Computed values

formula; symmetry; case; experiment; theory; remark; top zone-centre optical mode [cm-1]
Pb6HgSTe6; R3m, No. 160; -; -; PET-OMAD-S (machine-learned potential); without LO-TO splitting; 175
Si (silicon); C2/m, No. 12; ε_biax = +3.6% in the (010) plane, all other strains zero; unstrained Si (diamond cubic, Fd-3m): highest zone-centre phonon = 520 cm⁻¹ (single crystal, micro-Raman); GFN1-xTB (tight binding); without LO-TO splitting; 401
ZrFeCo4; F-43m; -; -; SevenNet-0 (machine-learned potential); without LO-TO splitting; 330
ZrCu4Ga; F-43m, No. 216; -; -; DFT (PBEsol); without LO-TO splitting; 344
BaAuP; I-4m2, No. 119; -; -; DFT (PBEsol); without LO-TO splitting; 294
CoNiAl2; P4/mmm, No. 123; -; -; GAM; without LO-TO splitting; 369
Ir4Cd3Si; I4/mmm, No. 139; -; -; hybrid DFT (HSE06); without LO-TO splitting; 264
Pd5Au; Cmmm, No. 65; -; -; EAM (force field); without LO-TO splitting; 198